DFT results

compound & symmetry & case & functional & result & experiment \\
\hline
Li2TlAsS4 & I-42m & - & HSE06 & calculated smallest direct gap 2.447 eV; hole mass (harmonic mean over directions) 0.707 m_e & - \\
(100)-oriented Ag2Ga2SSe3 surface & C2, #5 & 10.9 Å thick layer & HSE06 & calculated smallest direct gap 2.356 eV & - \\
(010)-oriented SrBiO2Cl surface & P2_1/m, #11 & 6.3 Å thick layer & HSE06 & calculated smallest direct gap 4.409 eV & bulk SrBiO2Cl (Cmcm): band gap = 3.5 eV (powder) \\
ScNbO4 & C2/m, #12 & - & HSE12s & calculated smallest direct gap 5.713 eV & ScNbO4 (monoclinic wolframite-type, P2/c): band gap = 4.8 eV (powder, UV-vis diffuse reflectance) \\
(100)-oriented SrMoO4 surface & Cmcm, #63 & 3.8 Å thick layer & HSE06 & calculated smallest direct gap 6.032 eV & - \\
(010)-oriented Sr6S5Se surface & C2/m, #12 & 12.7 Å thick layer & HSE06 & calculated smallest direct gap 3.028 eV & - \\
ordered Sn0.5Ge0.5Te & Fdd2, #43 & - & HISS+SOC & calculated smallest direct gap 0.688 eV & - \\
(100)-oriented RhGeTe surface & Pbca, #61 & 9.5 Å thick layer & HSE06 & calculated smallest direct gap 0.613 eV & - \\
BaZrN2 & P4/nmm & - & GW (G₀W₀@r2SCAN) & calculated smallest direct gap 2.029 eV & smallest direct gap = 1.99 eV (298 K, diffuse reflectance) \\
CsPbTlBr6 & P312, #149 & - & HSE06 & calculated smallest direct gap 2.600 eV & - \\
AgAlO2 & - & thin film exposing the (100) face, about 11 Å thick, with gold in place of the outermost silver & HSE06 & calculated smallest direct gap 3.267 eV & - \\
(11-20)-oriented Cd3HgZnS5 surface & R3m, #160 & 8.1 Å thick layer & HSE06 & calculated smallest direct gap 2.411 eV & - \\
ordered GeS0.5Se0.5 & Pmc2_1, #26 & freestanding sheet, layer count 1 & HSE06@PBE & calculated smallest direct gap 1.865 eV & bulk GeS0.5Se0.5 (alloy, Pnma): smallest direct gap = 1.38 eV (polarised absorption and photoreflectance) \\
ordered MoS1.5Te0.5 & Pmc2_1, #26 & freestanding sheet, layer count 1 & TASK & calculated smallest direct gap 1.692 eV & - \\
Li2HgSiSe4 & I-42m & (100) surface, 14.3 Å film & HSE12 & calculated smallest direct gap 2.021 eV & - \\
MgTeMoO6 & P2_12_12, #18 & - & EV93 & calculated smallest direct gap 3.213 eV & - \\